Computed values

crystal & space group & case & functional & remark & result & experimental value \\
\hline
alpha-GeSe & - & ultrathin sheet, 2 monolayers & r2SCAN & - & electron affinity 3.51 eV & GeSe (Pnma): electron affinity 4.27 eV (ionisation energy less the band gap) \\
orthorhombic CdMg3Se2Te2 & Cmm2, no. 35 & - & PBE & - & harmonic mean of the directional hole effective masses 0.380 m_0; modulus of rigidity (Hill average) 14.15 GPa; VRH-averaged elastic modulus E 37.88 GPa; max. Γ phonon freq. (computed cell) 274.8 cm-1; Poisson's ratio (Voigt–Reuss–Hill average) 0.339; longitudinal sound velocity v_l (polycrystalline) 3.809 km/s & - \\
InGaSSe & R3m & sheet, 2 layers & PBE+D3(BJ) & doubtful & electron affinity 4.95 eV & - \\
ScGeBiTe4 & R3m & - & LDA & without LO-TO splitting & maximum zone-center phonon frequency (no LO-TO splitting) 236 cm-1 & - \\
orthorhombic Pt2GeSi & Pmn2_1, no. 31 & - & PBE & - & atomic volume 16.1 Å³/atom & - \\
hexagonal CdS & - & (10-10) facet, d_slab = 14.6 Å & PET-MAD-S 1.6 (machine-learned potential) & - & specific surface energy 0.41 J/m2 & - \\
trigonal Li3Ag3Cl5Br & P3m1, no. 156 & neutral vacancy on the Li sublattice (site 1 of 3), pure-element reservoirs, 36-atom supercell & PBE+D3 & doubtful: it includes the strain energy of another functional's geometry & defect formation enthalpy ΔH_f 3.92 eV & - \\
tetragonal LaNi2As2 & P4/nmm, no. 129 & - & PBE & - & electronic DOS in a window of about ±0.4 eV centered on the Fermi energy 0.507 states/eV per atom & - \\
rhombohedral GaAlNAs & R3m, no. 160 & (11-20) facet, d_slab = 3.6 Å & PBEsol & - & specific surface energy 0.27 J/m2 & - \\
tetragonal Al5As2Sb3 & I-4m2, no. 119 & (100) facet, d_slab = 8.5 Å & PBEsol & - & E_vac − E_VBM 4.92 eV & - \\
tetragonal HfZr3O8 & I-42m, no. 121 & neutral vacancy on the O sublattice (next to 1 Hf and 1 Zr), periodic cell with 24 atoms & HSE06@PBE & - & calculated largest eigenvalue gap in the neighborhood of the Fermi level 3.536 eV; calculated electronic gap between occupied and empty levels 1.986 eV & - \\
triclinic ZrSnGe2O8 & P-1, no. 2 & - & MACE-MPA-0 (machine-learned potential) & - & Debye temperature from elastic constants 635.9 K & - \\
GeBi2Te4 & R3m & sheet, 1 layer & r2SCAN & doubtful: it includes the strain energy of another functional's geometry & E_form -0.16 eV atom⁻¹ & - \\
KNO3-III & - & Sr atom occupying a K lattice site, 1 in every 7 substituted & MACE-MPA-0 (machine-learned potential) & - & energy of substitution -2.11 eV & - \\
BiSbSeTe2 & - & Pb atom occupying a Bi lattice site in a sheet, 1 in every 4 substituted & PBE & - & work function 5.29 eV & - \\
hexagonal ZrN & P6_3/mmc, no. 194 & (10-10) facet, d_slab = 11.0 Å & r2SCAN & doubtful: it includes the strain energy of another functional's geometry & specific surface energy 2.21 J/m2 & - \\
HT-LiCoO2 & - & neutral vacancy on the Li sublattice, pure-element reservoirs, 28-atom supercell & PBE & - & defect formation enthalpy ΔH_f 2.79 eV & - \\
orthorhombic SbSI & Pnma, no. 62 & neutral I antisite on the S site, pure-element reservoirs, 24-atom supercell & r2SCAN+rVV10 & doubtful: it includes the strain energy of another functional's geometry & defect formation enthalpy ΔH_f 1.52 eV & - \\
rhombohedral CsKPtCl3Br3 & R3m, no. 160 & Na atom occupying a K lattice site, 1 in every 4 substituted & PBE & - & cell length a 7.491 angstrom; lattice parameter c 18.52 angstrom; average distance from the dopant site to its 13 nearest neighbors 3.820 angstrom; change in cell volume per atom 0.163 % & - \\
cubic Li2AgAl & F-43m, no. 216 & - & MACE-MPA-0 (machine-learned potential) & - & atomic volume 15.6 Å³/atom & volume 16.00 Å³/atom (diffraction) \\
hexagonal diamond (C) & - & (10-10) facet, 4.3 Å slab, dangling bonds saturated with H & HSEsol & - & electron affinity 0.85 eV & - \\
SiWN2 & P3m1 & (11-20) surface, 8.7 Å film & PBE & - & work function 4.62 eV & - \\
orthorhombic AuGa & Pnma, no. 62 & - & PBE & - & atomic volume 18.5 Å³/atom & volume 17.14 Å³/atom (diffraction) \\
LiI & - & thin film exposing the (001) face, ≈15-Å-thick layer & PBEsol & - & electron affinity 1.74 eV & - \\